Simulation summary

In2NP [P3m1], O replacing N (ON) (site 2 of 4), substituted fraction x = 1/12 by vdW-DF-C09 => calculated HOMO-LUMO energy gap ΔEHL 0.000 eV
LuFeNO [P4/mmm], (1 1 0) surface, 4.6-Å-thick slab by PBEsol+SOC => E_surf 0.80 J/m^2
Fe2Co2Ni5Au3 [Cm] by PBEsol => crystal density 12.55 g/cm³, average distance from each atom to its closest neighbor 2.480 Å, a 7.241 Å, b-axis length 7.460 Å, c-axis lattice parameter 5.748 Å, conventional unit cell angle β 108.3 °
Li2LaBiSe4 [P2/m], P substituting for Se (next to 2 Bi, 1 La and 3 Li), 1 in 16 by HSE06 => calculated largest gap near EF 1.775 eV, calculated HOMO-LUMO energy gap ΔEHL 0.000 eV
Zr7Te [Fm-3m] by r²SCAN => density of electronic states g(E) within roughly 0.4 eV on either side of the Fermi level 1.124 states/eV per atom
Hf2ZrTiO2 [C2/m] by MACE-MPA-0 (machine-learned potential) => atomic volume 14.9 Å^3/atom
CrMnFeGa [F-43m], Cu substituting for Mn, 1 in 8 by PBEsol => density of electronic states g(E) within roughly 0.4 eV on either side of the Fermi level 0.997 states/eV per atom
IrSn [P-3m1], vanadium replacing Sn, substituted fraction x = 1/18 by HSEsol => density of electronic states g(E) within roughly 0.4 eV on either side of the Fermi level 0.292 states/eV per atom
CsLiCl2 [P4/nmm], (100) surface, 12.1 Å film by HSE06 => CBM depth below vacuum 1.07 eV
Fe5WSi4, (110) film, about 8 Å thick (on the ordered crystal's own axes) by r²SCAN => E_vac − EF 4.83 eV
YIn6GaN8 [P-42m], Pb replacing In (PbIn) (site 3 of 3), substituted fraction x = 1/12 by HSE06 => calculated largest gap near EF 0.917 eV, calculated HOMO-LUMO energy gap ΔEHL 0.000 eV
In2Te5 [C2/m] by rVV10 => bulk modulus 22 GPa
CaCO3 [P-1], (001) surface, 18.7 Å film by HSE06 => ionisation energy 7.11 eV
W4Se3Te5 [P3m1], Sb replacing Te (SbTe) (site 3 of 5), substituted fraction x = 1/15 by r²SCAN (remark: doubtful: it includes the strain energy of another functional's geometry) => substitution energy 1.24 eV
chalcopyrite CdSiP2, (1 1 0) surface, 10.0-Å-thick slab by PBEsol => E_surf 0.81 J/m^2
Y4Au3Zn [P4/mmm], (1 1 0) surface, 7.5-Å-thick slab by PBEsol (remark: doubtful) => density of electronic states g(E) within roughly 0.2 eV on either side of the Fermi level 0.876 states/eV per atom
Zr2Ru2IrRh3 [Fmmm] by r²SCAN => atomic volume 15.3 Å^3/atom
Be2ZnTe3 [Cc], (0 1 0) surface, 18.3-Å-thick slab by mBEEF => ionisation energy 5.61 eV
VRh [P4/mmm], In replacing Rh (In_Rh), substituted fraction x = 1/16 by PET-OMat-S (machine-learned potential) => substitution energy 0.96 eV
γ-TeO2 [P212121], (1 0 0) surface, 4.3-Å-thick slab by HISS => ionisation energy 7.33 eV
beta-PtO2 [Pnnm], Ge substituting for Pt, 1 in 8 by vdW-DF3-opt2 => calculated largest gap near EF 0.640 eV, calculated HOMO-LUMO energy gap ΔEHL 0.640 eV; vs observed: PtO2 (P-3m1): band gap 1.3 eV (film, optical)
Ga2AlN3 [C2221], neutral H interstitial (H_i), 48-atom simulation cell, with respect to the elemental phases by PET-OMat-S (machine-learned potential) => defect formation energy 1.33 eV
Hg2Zn3Te5 [I-4m2] by PBEsol => calculated E_gap 0.19 eV
SnAs, (100) film, about 8 Å thick, with Pb for the outermost Sn by r²SCAN => E_vac − EF 4.18 eV